Computed values

Within HSE06 hybrid DFT, chalcopyrite SnCdP₂ (space group I4̄2d, No. 122) is found to have a theoretical smallest direct gap of 1.20 eV and a theoretical band-gap energy (incl. SOC) of 1.19 eV. In the lab, it shows a band gap of 1.17 eV (chalcopyrite).

Ga2GeTe (space group I-42d) (pair: Ge Te) was studied in a learned potential, where its energy cost of the most favorable two-atom site exchange from a machine learning interatomic potential, in cells relaxed by that potential and not by DFT equals 0.63 eV and its E(lowest other ordering) − E(crystal) from an ML potential (ML-relaxed cells without DFT relaxation, smallest cells only unless clearly negative in another) equals 8 meV atom⁻¹.

Within HSE06 hybrid DFT, AlAsO₃ (space group R3̄, No. 148) is found to have a theoretical smallest direct gap of 6.14 eV, a theoretical band-gap energy (incl. SOC) of 5.54 eV, a mass per unit volume of 3.43 g/cm³ and an E_hull (compound itself excluded from the hull) of -6 meV atom⁻¹.

Within r2SCAN meta-GGA, Fe5Ni4 (space group I4/mmm) is found to have a shear modulus μ of 60 GPa and a Young modulus of 164 GPa.

Within r2SCAN meta-GGA, IrBiTe (space group P2₁3, No. 198) is found to have a lattice thermal conductivity along the a axis at 300 K from the Boltzmann transport equation with r2SCAN of 12.17 W m-1 K-1, a κph(300 K) parallel to b from the Peierls–Boltzmann equation at the r²SCAN level of 12.17 W m-1 K-1, a c-axis lattice thermal conductivity at 300 K from the Boltzmann transport equation with r2SCAN of 12.17 W m-1 K-1, a Λ at κ_cum/κL = 0.5 (r2SCAN phonon BTE, 300 K) of 115.2 nm, a direction-averaged phonon thermal conductivity of the isotopically pure crystal at 300 K from the Boltzmann transport equation with r2SCAN of 12.31 W m-1 K-1 and a relative weight of four-phonon processes in the scattering of heat-conducting phonons at 300 K (r2SCAN Boltzmann transport) of 3.8 %.

Within r2SCAN+rVV10, CuGeAsS (space group Pca21) is found to have a static dielectric constant κ of 14.9.

ζ-Ti₄N₃ was studied in linear response in r2SCAN, where its electron-phonon coupling strength equals 0.50.

Within HSE06 hybrid DFT, InAsTe₃ (space group C2/m, No. 12) is found to have a net spin moment of 0.00 Bohr magnetons per atom.

Within r2SCAN meta-GGA, PtPd₅Sr₄P₆ (space group Immm, No. 71) is found to have a shear modulus μ of 49 GPa and a Young modulus of 127 GPa.

Ca₂SrO₃ (space group P3̄m1, No. 164) (temperature: 300, mass of: Sr, mass: 40.1) was studied in Boltzmann equation in the hybrid HSE06, with Sr's mass set to 40.1, where its ⟨κl⟩ (300 K, BTE, HSE06, one element assigned a different mass) equals 13.95 W m-1 K-1, its largest principal value of the HSE06 BTE lattice thermal conductivity tensor at 300 K after mass substitution on one element equals 15.17 W m-1 K-1, its smallest principal value of the HSE06 BTE lattice thermal conductivity tensor at 300 K with the mass of one element artificially altered equals 13.33 W m-1 K-1, its κph along the most conductive direction divided by κph along the least conductive at 300 K (Peierls–Boltzmann equation, HSE06, one element's mass artificially changed) equals 1.14, its mean lattice thermal conductivity κl at 300 K from HSE06 Boltzmann transport, with all elements monoisotopic and one assigned a different mass equals 14.19 W m-1 K-1 and its phonon ⟨Γ/ω⟩ at 300 K (HSE06, BTE, modified mass for one element) equals 1.95 %.

Within r2SCAN meta-GGA, ZnCo₂Si (space group P4/mmm, No. 123) is found to have a bulk modulus B0 of 197 GPa.

Bi₃Al₄As (space group P4̄3m, No. 215) was studied in strained cells' levels (r2SCAN, without spin-orbit coupling), where its electron deformation potential equals 5.9 eV.

Li2Fe3WO8 (space group C2) was studied in r2SCAN+U, where its ΔEf equals -1.92 eV atom⁻¹.

Within HSE06 with spin-orbit coupling, MoMg₃N₄ (space group Pmn2₁, No. 31) is found to have an n-region electron density-of-states mass mde of 5.37 m0 and a theoretical minimum direct gap minus fundamental gap of 0.07 eV.

the (061) In₄HgNa surface (space group Cmmm, No. 65) was studied in r2SCAN meta-GGA (remark: perhaps lowered by a distortion), where its surface energy σ equals 0.40 J m-2.

Within r2SCAN meta-GGA, the (112̄3) Ti₃O₂ surface (space group R3̄c, No. 167) is found to have a work function φ of 3.61 eV.

Within r2SCAN meta-GGA, the (010) MgK₂S₂ surface (space group Ibam, No. 72) is found to have a surface energy σ of 0.25 J m-2.

SiS2 (space group P21/c) was studied in optB86b-vdW, where its volume equals 22.8 Å³/atom. When SiS2 (I-42d) is measured, the volume is 21.34 Å³/atom (diffraction).

Ti₄Sr₃BaO₁₂ (space group I4mm, No. 107) was studied in r2SCANh, of the electrons alone, at long wavelengths, where its birefringence magnitude equals 0.056 and its index of refraction equals 2.263.

Within r2SCAN meta-GGA, the (011̄1) hexagonal Y₂O₂S surface (space group P3̄m1, No. 164) is found to have an ionization potential (IP) of 5.40 eV.

Within r2SCAN+rVV10, Ta₄GaTe₄Se₄ (space group F4̄3m, No. 216) (wavelength: 633, thickness: 10) is found to have a reflectance difference between polarizations at 633 nm of 0 points.

pyrochlore Pt₂Bi₂O₇ was studied in r2SCANh, where its theoretical band gap equals 1.84 eV.

Within HSE06+D3, AgAlSeS (space group Cc) is found to have a theoretical band gap of 2.81 eV.

InHf₄C₃ (space group P6₃/mmc, No. 194) was studied in r2SCAN meta-GGA, where its mass per unit volume equals 11.93 g/cm³, its E_hull (compound itself excluded from the hull) equals 0 meV atom⁻¹, its atomization energy per atom equals 7.31 eV atom⁻¹ and its DOS at the Fermi level equals 0.19 per eV per atom.